PET-OMat, harmonic, on a structure that the potential relaxed and DFT didn't gives MnTaSi₂ in Cmmm, No. 65 a minimum optical mode frequency at Γ from a machine-learning force field (MLFF, imaginary modes negative) of 80 cm⁻¹, a maximum phonon frequency at Γ from a machine-learned interatomic potential (no NAC) of 482 cm⁻¹, a lowest vibrational wavenumber among modes that double the unit cell (machine-learned force field, negative when imaginary) of 62 cm⁻¹, a wavenumber of the largest imaginary mode from a machine-learned force field (written as negative, 0 if absent) of 0 cm⁻¹, a highest phonon frequency from a machine-learned interatomic potential of 482 cm⁻¹ and a MLIP-predicted mean phonon wavenumber of 255 cm⁻¹. PET-MAD, harmonic, on a structure that the potential relaxed and DFT didn't predicts that Pt₂TaB in P3̄m1, No. 164 has a minimum optical mode frequency at Γ from a machine-learning force field (MLFF, imaginary modes negative) of 21 cm⁻¹, a maximum phonon frequency at Γ from a machine-learned interatomic potential (no NAC) of 730 cm⁻¹, a lowest vibrational wavenumber among modes that double the unit cell (machine-learned force field, negative when imaginary) of 11 cm⁻¹, a wavenumber of the largest imaginary mode from a machine-learned force field (written as negative, 0 if absent) of 0 cm⁻¹, a highest phonon frequency from a machine-learned interatomic potential of 730 cm⁻¹ and a MLIP-predicted mean phonon wavenumber of 236 cm⁻¹. PET-MAD, harmonic, on a structure that the potential relaxed and DFT didn't predicts that NiSn2Te3 in P63/mmc has a minimum optical mode frequency at Γ from a machine-learning force field (MLFF, imaginary modes negative) of 13 cm⁻¹, a maximum phonon frequency at Γ from a machine-learned interatomic potential (no NAC) of 253 cm⁻¹, a lowest vibrational wavenumber among modes that double the unit cell (machine-learned force field, negative when imaginary) of 9 cm⁻¹, a wavenumber of the largest imaginary mode from a machine-learned force field (written as negative, 0 if absent) of 0 cm⁻¹, a highest phonon frequency from a machine-learned interatomic potential of 257 cm⁻¹ and a MLIP-predicted mean phonon wavenumber of 115 cm⁻¹. PET-OMat, harmonic, on a structure that the potential relaxed and DFT didn't gives TiTbLa₂O₆ in Pmc2₁, No. 26 a minimum optical mode frequency at Γ from a machine-learning force field (MLFF, imaginary modes negative) of 30 cm⁻¹, a maximum phonon frequency at Γ from a machine-learned interatomic potential (no NAC) of 644 cm⁻¹, a lowest vibrational wavenumber among modes that double the unit cell (machine-learned force field, negative when imaginary) of 15 cm⁻¹, a wavenumber of the largest imaginary mode from a machine-learned force field (written as negative, 0 if absent) of 0 cm⁻¹, a highest phonon frequency from a machine-learned interatomic potential of 662 cm⁻¹ and a MLIP-predicted mean phonon wavenumber of 267 cm⁻¹. PET-MAD, harmonic, on a structure that the potential relaxed and DFT didn't gives Ga in Immm, No. 71 a minimum optical mode frequency at Γ from a machine-learning force field (MLFF, imaginary modes negative) of 85 cm⁻¹, a maximum phonon frequency at Γ from a machine-learned interatomic potential (no NAC) of 243 cm⁻¹, a lowest vibrational wavenumber among modes that double the unit cell (machine-learned force field, negative when imaginary) of 41 cm⁻¹, a wavenumber of the largest imaginary mode from a machine-learned force field (written as negative, 0 if absent) of 0 cm⁻¹, a highest phonon frequency from a machine-learned interatomic potential of 243 cm⁻¹ and a MLIP-predicted mean phonon wavenumber of 136 cm⁻¹. In the lab, Ga (Cmce) shows a highest zone-centre phonon of 246 cm⁻¹ (Raman scattering). PET-MAD, harmonic, on a structure that the potential relaxed and DFT didn't predicts that Pd₂La₂S₅ in P4₂/m, No. 84 has a minimum optical mode frequency at Γ from a machine-learning force field (MLFF, imaginary modes negative) of 60 cm⁻¹, a maximum phonon frequency at Γ from a machine-learned interatomic potential (no NAC) of 347 cm⁻¹, a lowest vibrational wavenumber among modes that double the unit cell (machine-learned force field, negative when imaginary) of 24 cm⁻¹, a wavenumber of the largest imaginary mode from a machine-learned force field (written as negative, 0 if absent) of 0 cm⁻¹, a highest phonon frequency from a machine-learned interatomic potential of 347 cm⁻¹ and a MLIP-predicted mean phonon wavenumber of 190 cm⁻¹. PET-MAD, harmonic, on a structure that the potential relaxed and DFT didn't gives Ga₂MgGeO₆ in P2/c, No. 13 a minimum optical mode frequency at Γ from a machine-learning force field (MLFF, imaginary modes negative) of 96 cm⁻¹, a maximum phonon frequency at Γ from a machine-learned interatomic potential (no NAC) of 856 cm⁻¹, a lowest vibrational wavenumber among modes that double the unit cell (machine-learned force field, negative when imaginary) of 59 cm⁻¹, a wavenumber of the largest imaginary mode from a machine-learned force field (written as negative, 0 if absent) of 0 cm⁻¹, a highest phonon frequency from a machine-learned interatomic potential of 881 cm⁻¹ and a MLIP-predicted mean phonon wavenumber of 403 cm⁻¹. PET-MAD, harmonic, on a structure that the potential relaxed and DFT didn't gives InZn₃Cu₃ in P2₁/m, No. 11 a minimum optical mode frequency at Γ from a machine-learning force field (MLFF, imaginary modes negative) of 10 cm⁻¹, a maximum phonon frequency at Γ from a machine-learned interatomic potential (no NAC) of 235 cm⁻¹, a lowest vibrational wavenumber among modes that double the unit cell (machine-learned force field, negative when imaginary) of 4 cm⁻¹, a wavenumber of the largest imaginary mode from a machine-learned force field (written as negative, 0 if absent) of 0 cm⁻¹, a highest phonon frequency from a machine-learned interatomic potential of 235 cm⁻¹ and a MLIP-predicted mean phonon wavenumber of 138 cm⁻¹. PET-MAD, harmonic, on a structure that the potential relaxed and DFT didn't predicts that CuAlSn2O6 in C2/m has a minimum optical mode frequency at Γ from a machine-learning force field (MLFF, imaginary modes negative) of 23 cm⁻¹, a maximum phonon frequency at Γ from a machine-learned interatomic potential (no NAC) of 799 cm⁻¹, a lowest vibrational wavenumber among modes that double the unit cell (machine-learned force field, negative when imaginary) of 10 cm⁻¹, a wavenumber of the largest imaginary mode from a machine-learned force field (written as negative, 0 if absent) of 0 cm⁻¹, a highest phonon frequency from a machine-learned interatomic potential of 810 cm⁻¹ and a MLIP-predicted mean phonon wavenumber of 390 cm⁻¹. a learned potential, harmonic, on a structure that the potential relaxed and DFT didn't gives Be₂ZnSi₃N₆ in Cm, No. 8 a minimum optical mode frequency at Γ from a machine-learning force field (MLFF, imaginary modes negative) of 207 cm⁻¹, a maximum phonon frequency at Γ from a machine-learned interatomic potential (no NAC) of 1006 cm⁻¹, a lowest vibrational wavenumber among modes that double the unit cell (machine-learned force field, negative when imaginary) of 145 cm⁻¹, a wavenumber of the largest imaginary mode from a machine-learned force field (written as negative, 0 if absent) of 0 cm⁻¹, a highest phonon frequency from a machine-learned interatomic potential of 1153 cm⁻¹ and a MLIP-predicted mean phonon wavenumber of 585 cm⁻¹. PET-MAD, harmonic, on a structure that the potential relaxed and DFT didn't gives Y₃S₅ in P2₁/c, No. 14 a minimum optical mode frequency at Γ from a machine-learning force field (MLFF, imaginary modes negative) of 39 cm⁻¹, a maximum phonon frequency at Γ from a machine-learned interatomic potential (no NAC) of 411 cm⁻¹, a lowest vibrational wavenumber among modes that double the unit cell (machine-learned force field, negative when imaginary) of 20 cm⁻¹, a wavenumber of the largest imaginary mode from a machine-learned force field (written as negative, 0 if absent) of 0 cm⁻¹, a highest phonon frequency from a machine-learned interatomic potential of 411 cm⁻¹ and a MLIP-predicted mean phonon wavenumber of 203 cm⁻¹. PET-MAD, harmonic, on a structure that the potential relaxed and DFT didn't predicts that TiCoNi2Sb4 in P3m1 has a minimum optical mode frequency at Γ from a machine-learning force field (MLFF, imaginary modes negative) of 6 cm⁻¹, a maximum phonon frequency at Γ from a machine-learned interatomic potential (no NAC) of 318 cm⁻¹, a lowest vibrational wavenumber among modes that double the unit cell (machine-learned force field, negative when imaginary) of 3 cm⁻¹, a wavenumber of the largest imaginary mode from a machine-learned force field (written as negative, 0 if absent) of 0 cm⁻¹, a highest phonon frequency from a machine-learned interatomic potential of 318 cm⁻¹ and a MLIP-predicted mean phonon wavenumber of 163 cm⁻¹.